First-principles data

We ran DFT-r2SCAN on HfLa2MgO6 [No. 12] (remark: doubtful) and found that its hole mass (harmonic mean over directions) is 1.114 m_e.
We ran DFT-PBEsol on LiInSe2 [R-3m] (remark: without LO-TO splitting) and found that its highest zone-center phonon frequency is 270 cm-1.
We ran rVV10 on AlGaSSe2 [No. 160] and found that its shear modulus (Hill average) is 20.17 GPa, its Young's modulus (Hill average) is 51.76 GPa, its elastic constant C11 is 104.2 GPa, its elastic constant C12 is 35.41 GPa and its elastic constant C13 is 12.65 GPa.
We ran GFN1-xTB (tight binding) on Al4NP3 [Amm2] and found that its volume is 19.4 Å³/atom.
We ran DFT-PBEsol on AgPdAu6 [I4/mmm] and found that its formation energy is -0.05 eV/atom.
When CdMg2S5Zn2 [No. 160] is calculated with PET-OMat-S (machine-learned potential), the elastic constant C44 is 18.22 GPa, the Poisson's ratio (Hill average) is 0.333, the longitudinal speed of sound in a polycrystal is 5.134 km/s, the transverse speed of sound in a polycrystal is 2.571 km/s and the elastic Debye temperature is 304.1 K.
In experiments on unstrained O2Ti (I41/amd), the volume is 11.17 Å³/atom (diffraction). When anatase O2Ti (+1.5% uniaxial strain along [100]) is calculated with DFT-r2SCAN, the volume is 11.4 Å³/atom.
We ran DFT (LDA) on Cl2IK [No. 166] and found that its mean electron effective mass is 0.81 m_e.
We ran DFT (LDA) on In2Ir [No. 140] and found that its density of states within about 0.2 eV of the Fermi level is 0.489 states/eV per atom.
When CuIr2Y2 [No. 71] (-1.5% uniaxial strain along [010]) is calculated with DFT-HSE06 (remark: without LO-TO splitting), the highest zone-center phonon frequency is 207 cm-1.
We ran DFT-HSE06 on MgCd5Te6 [C222] (remark: without LO-TO splitting) and found that its highest zone-center phonon frequency is 247 cm-1.
We ran DFT (LDA) on S2Sb2Se [No. 166] (-1.5% biaxial strain in the (0001) plane) (remark: doubtful: it relaxed to a cell whose proportions differ from the given one's by over 8%) and found that its lowest optical phonon at the zone centre (negative if imaginary) is 65.10 cm⁻¹.